Computed values

Experimentally, Se0.5Te0.5 (alloy, P3121) has an optical gap of 0.75 eV (approximate, nominal composition, optical absorption). We ran HSEsol on TeSe (P1, triclinic) (ordered, space group P1, 33% unlike pairs) (remark: doubtful: the step to a band edge, which was taken from another method's bands, may not hold here) and found that its computed band gap E_g is 0.2 eV.

When Li2GeMoO6 (R-3) is calculated with optB88-vdW, the computed band gap E_g is 2.0 eV.

When 3R-MoSSe (R3m, rhombohedral) is calculated with r2SCAN+rVV10, the V/N is 19 Å³ per atom.

When normal spinel MnGa2O4 is calculated with optB86b-vdW+U, the net magnetization is 0.0 μB/atom.

We ran PBEsol on GaScO3 (P3m1) and found that its hole conductivity effective mass (directional harmonic mean) is 1.061 m0.

We ran LDA on Ga2AlP3 (P3m1, trigonal) and found that its V/N is 20 Å³ per atom.

We ran HSE06 on BiMn2SbO6 (R3, rhombohedral) and found that its largest local magnetic moment (spin contribution) is 4.051 Bohr magnetons.

When Bi2AlFeO6 (Cm) (on the lattice of Bi2RuFeO6) is calculated with PBE, the net magnetization is 0.5 μB/atom.

We ran rev-vdW-DF2 on PbWSe4 (P2/m, monoclinic) and found that its unit-cell parameter a is 5.734 Å, its b is 3.531 Å, its unit-cell parameter c is 7.326 Å, its D_calc is 7.954 g/cc, its avg. NN distance r_NN is 2.597 Å and its conventional-cell β is 95.65 deg.

We ran PBE+D3(BJ) on VPtSSe3 (P3m1, trigonal) (+0.8% biaxial strain parallel to (0001)) and found that its density of states within about 0.2 eV of the Fermi energy is 0.396 states/eV per atom, its DOS spin polarization near E_F is 75.90 %, its largest local magnetic moment (spin contribution) is 1.302 Bohr magnetons, its E_strain is 1.046 meV/atom and its avg. in-plane stress (+ = tension) is 1.176 GPa.

We ran rVV10 on ZnSnO2 (P4mm, tetragonal) (remark: without LO-TO splitting) and found that its highest phonon wavenumber at q = 0 (without LO–TO splitting) is 500 cm-1.

When AlGaO3 (R-3, rhombohedral) (-3% biaxial strain parallel to (0001)) is calculated with LDA, the m_e* is 0.36 m0.

Experiment gives CsO2 (I4/mmm) a highest zone-centre phonon of 1137 cm⁻¹ (300 K, Raman). When tetragonal CsO2 (I4/mmm) is calculated with r2SCAN (remark: without LO-TO splitting), the highest phonon wavenumber at q = 0 (without LO–TO splitting) is 1192 cm-1.

When In2GaSb3 (I-4m2) is calculated with PET-MAD-S 1.6 (machine-learned potential), the V/N is 33 Å³ per atom.

We ran PBE+D3(BJ) on Sn3S5Se (P3m1) (+3% uniaxial strain along [0001]) and found that its computed direct band gap is 1.222 eV.

We ran rigid-ion Morse (force field) on NiO (R-3m, rhombohedral) (+2% biaxial strain parallel to (11-20)) and found that its E_strain is 8.507 meV/atom and its avg. in-plane stress (+ = tension) is 7.203 GPa.

In the lab, GaAs0.75Sb0.25 (alloy, F-43m) shows a band gap of 1.08 eV (film, 300 K, photoemission). When Ga4As3Sb (R3m, rhombohedral) (-2.4% biaxial strain parallel to (0001)) is calculated with HSE06, the computed band gap E_g is 0.5 eV.

We ran PBEsol on Fe3CoPt4Ni4 (Pmm2) and found that its net magnetization is 1.3 μB/atom.

We ran HSE06@PBE on Cd3F2Br4 (I4/mmm) and found that its computed direct band gap is 2.789 eV.

We ran HSE06 on In2PAs (P3m1, trigonal) and found that its computed band gap E_g is 1.0 eV.

We ran PBE on Ba2ZrTiO6 (P4/mmm, tetragonal) (-1.5% biaxial strain parallel to (110)) and found that its E_strain is 6.948 meV/atom and its avg. in-plane stress (+ = tension) is -5.189 GPa.

When Hf4ZrN5 (R-3m, rhombohedral) is calculated with PBEsol, the computed band gap E_g is 0.0 eV.

We ran PET-MAD-S 1.6 (machine-learned potential) on TaNbC2 (C2/m, monoclinic) and found that its E_form is -0.7 eV atom⁻¹.

We ran PBEsol on a sheet of NbOBrI and found that its ionization potential is 5.2 eV.